DFT results

compound; symmetry; case; functional; remark; result; experimental value
ordered Sn0.5Ge0.25Si0.25As; I-42m, tetragonal; -; BEEF-vdW; -; energy of formation 0.16 eV/atom; -
Rb2CdZnSb2; P-6m2; -; PBEsol; -; lowest optical phonon at the zone centre (negative if imaginary) 31.82 cm⁻¹; -
NaIrS2; P63/mmc; -; PET-OMAD-S (machine-learned potential); -; lowest optical phonon at the zone centre (negative if imaginary) 27.39 cm⁻¹; -
KLi2F3; Immm, orthorhombic; -0.8% biaxial strain in the (010) plane; HSE06; -; "lattice constant a 3.446 Å; lattice constant b 4.085 Å; lattice constant c 9.838 Å; density 2.638 g/cm³; mean distance to the nearest neighbour 2.026 Å; shortest distance from K to its first shell of neighbours 2.672 Å"; -
PtAg2Cu3; P2/m, monoclinic; on the lattice of NiAg2Cu3; r2SCAN+rVV10; -; density of states within about 0.2 eV of the Fermi level 0.290 states/eV per atom; -
CdP2; Pna21; +2.4% biaxial strain in the (001) plane; r2SCAN; -; volume 23.9 Å³/atom; unstrained CdP2 (Pna21): volume 23.07 Å³/atom (diffraction)
ordered Cd0.6Zn0.4Te; I-4m2, tetragonal; -; TASK; -; calculated band gap 2.06 eV; Cd0.6Zn0.4Te (alloy, F-43m): band gap 1.84 eV (film, 4.5 K, exciton photoluminescence plus binding energy)
MoF3; R-3c, rhombohedral; -; LDA; "not the ground state; doubtful: it relaxed to a cell whose proportions differ from the given one's by over 8%"; net moment 0.75 μB/atom; -
LiCuS; F-43m, cubic; -; PET-OMat-S (machine-learned potential); -; energy of formation -0.74 eV/atom; -
Ti5Pd; Cmmm, orthorhombic; -; PBEsol; -; volume 16.0 Å³/atom; -
Hf2N; Pnnm, orthorhombic; -; HSE06; -; density of states within about 0.2 eV of the Fermi level 0.305 states/eV per atom; -
InGaAl3P5; Imm2; +1% biaxial strain in the (001) plane; r2SCAN; -; "longest distance from P to its first shell of neighbours 2.529 Å; strain normal to the (001) plane -0.992 %"; -
CaZn2PI3; Pm, monoclinic; -; optB86b-vdW; -; volume 32.1 Å³/atom; -
Y2AlGaO4S2; I4mm; -; RPA@r2SCAN; -; energy of formation -2.89 eV/atom; -
ZnTl2SnAs4; I-42m, tetragonal; -; r2SCAN; -; volume 27.9 Å³/atom; -
TiTaSb; I4/mmm, tetragonal; +1.8% shear strain between [001] and [110]; PBEsol; without LO-TO splitting; top optical phonon 249 cm-1; -